Calculated properties

sodium silver chloride (Na4AgCl5) (Immm); r2SCAN+rVV10; enthalpy of formation -1.8 eV atom⁻¹
cobalt vanadium oxide (CoV3O8) (Iba2); r2SCAN+U; enthalpy of formation -2.2 eV atom⁻¹
cubic PbTiO3 (Pm-3m); r2SCAN; enthalpy of formation -2.5 eV atom⁻¹; vs measured: PbTiO3 (P4mm): formation enthalpy = -1195 kJ/mol (298 K)
Fe3H9S2O15 (P1); r2SCAN+U+rVV10; enthalpy of formation -1.4 eV atom⁻¹
CoRh2 intermetallic (Immm); r2SCAN; enthalpy of formation 0.1 eV atom⁻¹
Cd2Ge2Sb3N (C2); PBEsol; enthalpy of formation 0.1 eV atom⁻¹
C15 YIr2 (Fd-3m); PBEsol; enthalpy of formation -0.8 eV atom⁻¹; vs measured: formation enthalpy = -178 kJ/mol (give or take 0.029, by direct-synthesis calorimetry)
Ti4NiBi2 (I4/mcm); r2SCAN; enthalpy of formation -0.3 eV atom⁻¹
cubic barium stannate (Pm-3m); r2SCAN; enthalpy of formation -2.5 eV atom⁻¹
ordered Hf0.25Ti0.75C (R-3m); r2SCAN; enthalpy of formation -1.0 eV atom⁻¹
MnAl3 intermetallic (Cmcm); r2SCAN; enthalpy of formation -0.2 eV atom⁻¹; vs measured: MnAl3 (phase not stated): formation enthalpy = -15.3 kcal/mol (298 K)
LiPtZn3 (P213); r2SCAN; enthalpy of formation -0.4 eV atom⁻¹
zirconium germanate (I4_1/a); r2SCANh; enthalpy of formation -2.8 eV atom⁻¹
CaCu2S2 (P-3m1); r2SCAN; enthalpy of formation -1.1 eV atom⁻¹
Mo2Fe3Si (P63/mmc); r2SCAN; enthalpy of formation -0.2 eV atom⁻¹
Fe8Ir intermetallic (I4/mmm); r2SCAN; enthalpy of formation -0.1 eV atom⁻¹
zinc tin sulfide (Zn2SnS4) (I-42m); HSE06; enthalpy of formation -0.7 eV atom⁻¹
silver gallium aluminum selenide (Ag2GaAlSe4) (I-4); HSE06; enthalpy of formation -0.7 eV atom⁻¹
KIn4 intermetallic (I4/mmm); r2SCAN; enthalpy of formation -0.3 eV atom⁻¹
spinel cobalt rhodite; HSE06; enthalpy of formation -1.1 eV atom⁻¹
BaMn2F6 (P-31m); r2SCAN+U; enthalpy of formation -3.3 eV atom⁻¹
lanthanum rhodium germanide (LaRhGe) (Pnma); r2SCAN; enthalpy of formation -1.0 eV atom⁻¹
palladium aluminum germanide (Pd4Al3Ge) (R3); r2SCAN; enthalpy of formation -0.8 eV atom⁻¹
antimony monoiodide (C2/m); r2SCAN+rVV10; enthalpy of formation -0.2 eV atom⁻¹
cerium aluminum silicide (CeAlSi2) (P-3m1); r2SCAN; enthalpy of formation -0.5 eV atom⁻¹
SrWN3 (P1); r2SCAN; enthalpy of formation -0.8 eV atom⁻¹
zirconium phosphide (Zr3P) (Cmcm); r2SCAN; enthalpy of formation -0.9 eV atom⁻¹
Ba4SbAsO (I4mm); r2SCAN; enthalpy of formation -1.8 eV atom⁻¹
yttrium iron boride (YFe5B2) (Immm); r2SCAN; enthalpy of formation -0.2 eV atom⁻¹
zirconium platinum germanide (ZrPtGe) (F-43m); HSE06; enthalpy of formation -1.2 eV atom⁻¹
tetracalcium trialuminate (I-43m); r2SCAN; enthalpy of formation -3.3 eV atom⁻¹
In4GeSb2Te (I-42m); PBEsol; enthalpy of formation -0.1 eV atom⁻¹